- HfV₂O₇ in P2₁/c, #14: r2SCAN meta-GGA computed VBM–CBM gap 3.00 eV
- Cu₂ReO₅ in C2/m, #12: r2SCAN meta-GGA computed VBM–CBM gap 0.00 eV
- SrZnO₂ in Pnma, #62: r2SCANh computed VBM–CBM gap 3.67 eV [observed: SrZnO2 (Pnma): band gap = 3.95 eV (nanostructure, optical absorption edge)]
- Mg₂ZnO₃ in C2/m, #12: evGW0 computed VBM–CBM gap 6.38 eV
- SbAs7O20 in P1: HSE06 hybrid DFT computed VBM–CBM gap 3.94 eV
- Ca₂₃HfSn₄O₃₂ in Amm2, #38: r2SCANh computed VBM–CBM gap 2.35 eV
- monoclinic TlGaSe2 in C2/c, no spin: r2SCAN+rVV10 computed VBM–CBM gap 1.54 eV [observed: TlGaSe2 (monoclinic, C2/c): band gap = 1.95 eV (indirect)]
- MgRu₂OsGeSi₃ in P-1, #2: r2SCAN meta-GGA computed VBM–CBM gap 0.00 eV
- ZnAlIO₆ in P-31c, #163: HSE06 hybrid DFT computed VBM–CBM gap 4.04 eV
- PoO₂ in Pbca, #61: HSE06 hybrid DFT computed VBM–CBM gap 3.51 eV
- GdW₁₇S₃₆ in P-6m2, #187: HSE06 hybrid DFT computed VBM–CBM gap 0.00 eV
- ordered Ba₂Zr₀.₇₅Ti₀.₂₅Se₀.₅S₃.₅ in P4mm, #99: HSE06 hybrid DFT computed VBM–CBM gap 0.98 eV
- GdAl22O34 in P-1: HSE06 hybrid DFT computed VBM–CBM gap 1.49 eV
- ordered Ba₀.₇₅Sr₀.₂₅Ag₂SiS₄ in F222, #22: DD-RSH-CAM with spin-orbit coupling computed VBM–CBM gap 2.44 eV
- ordered Hg₀.₇₅Zn₀.₂₅F in P2₁/c, #14: HSE06 hybrid DFT computed VBM–CBM gap 1.63 eV
- corundum-type Mg4Ta2O9 in P-3c1: HSE06 hybrid DFT computed VBM–CBM gap 5.97 eV